Compound  Symmetry  Case  Method  Remark  Result  observed
ZrTe (zirconium monotelluride)  #129  -  DFT-PBEsol  -  density 7.621 g/cm³; mean distance to the nearest neighbour 2.910 Å; lattice constant a 3.758 Å; lattice constant c 6.753 Å; mean distance from the Te site to its 6 nearest neighbours 3.057 Å  -
ZnPt2Ba2  #166  -  DFT-r2SCAN  without LO-TO splitting  top optical phonon 184 cm⁻¹  -
RhTa  #123  in the TaPt lattice  DFT-PBEsol  without LO-TO splitting  top optical phonon 174 cm⁻¹  -
MoCs2OBr5  #107  under biaxial strain of +3% in the (001) plane, other dimensions fixed  N12-SX  -  net moment 0.11 μB per atom  -
CdZnLa2Cs2Te6  #38  -  DFT-r2SCAN  -  density 5.095 g/cm³; mean distance to the nearest neighbour 3.026 Å; lattice constant a 12.27 Å; lattice constant b 4.640 Å; lattice constant c 17.03 Å; mean distance from Cd to its 4 nearest neighbours 2.861 Å  -
CuAsS  P-3m1  -1.6% biaxial strain in the (10-10) plane  DFT-PBEsol  without LO-TO splitting  top optical phonon 364 cm⁻¹  -
Ga5Sb3N6As2  #156  -  DFT-PBEsol  -  volume 15.9 Å³ per atom  -
Au3PdPt8  #12  -  DFT-PBEsol  -  mean distance from Pd to its 12 nearest neighbours 2.806 Å; mean distance from Au to its 12 nearest neighbours 2.812 Å  -
TlLi2I3  #115  under an applied pressure of 3 GPa  DFT (LDA)  -  calculated smallest direct gap 3.114 eV  -
Ir2Rh  Immm  on the lattice of Ir2Ni  LAK  -  density of states within about 0.2 eV of the Fermi level 0.839 states/eV per atom; mean Fermi velocity 6.038 10⁵ m/s  -
ordered Zr0.5Ti0.5Sb  #166  -  DFT-r2SCAN  -  resistivity times mean free path, ρλ (in the basal plane) 13.99 10⁻¹⁶ Ω m²; resistivity times mean free path, ρλ (along c) 14.01 10⁻¹⁶ Ω m²  -
GaTa2C  #160  -  DFT-r2SCAN  -  density of states within about 0.2 eV of the Fermi level 0.328 states/eV per atom; mean Fermi velocity 5.773 10⁵ m/s  -
Ni2PtPd  P4/mmm  -  SevenNet-0 (machine-learned potential)  -  energy of formation -0.04 eV per atom  -
CuBa2N2  #139  in the Ca2CuN2 lattice  rev-vdW-DF2  -  density of states within about 0.2 eV of the Fermi level 0.334 states/eV per atom  -
CsHI2  #15  -  rVV10  -  volume 44.3 Å³ per atom  -
Zn2TlKF6  #225  -  optB88-vdW  -  calculated band gap 4.11 eV  -
B1 magnesium oxide  -  ε = +2.25% along [111], all other strain components zero  DD-RSH-CAM  -  calculated band gap 8.15 eV  unstrained MgO (Fm-3m): band gap 7.8 eV
Zr2S  #63  -  DFT-r2SCAN  -  lattice constant a 3.444 Å; lattice constant b 5.972 Å; lattice constant c 11.93 Å; density 5.810 g/cm³; mean distance to the nearest neighbour 2.653 Å; mean distance from S to its 6 nearest neighbours 2.654 Å  -
TaYAs  #139  -  DFT-r2SCAN  -  lowest optical phonon at the zone centre (negative if imaginary) 118.5 cm⁻¹  -
GaIn2NAs2  #156  -  DFT-PBEsol  -  energy of formation -0.05 eV per atom  -
Nb2CrCN2  #71  (010) biaxial strain, ε = +3%  PET-OMat-S (machine-learned potential)  -  volume 11.1 Å³ per atom  -
LiAu3Y4  #123  under biaxial strain of +2.4% in the (001) plane, other dimensions fixed  DFT-HSE06  -  density of states within about 0.2 eV of the Fermi level 0.495 states/eV per atom; energy relative to the unstrained cell 13.55 meV/atom; mean in-plane stress, positive in tension 3.439 GPa  -
Sr2Ir2GaGe  P4mm  -  DFT (LDA)  -  density of states within about 0.2 eV of the Fermi level 0.521 states/eV per atom  -
Ga2NP  #160  (0001) biaxial strain, ε = +1.5%  SevenNet-0 (machine-learned potential)  -  lowest optical phonon at the zone centre (negative if imaginary) 59.71 cm⁻¹  -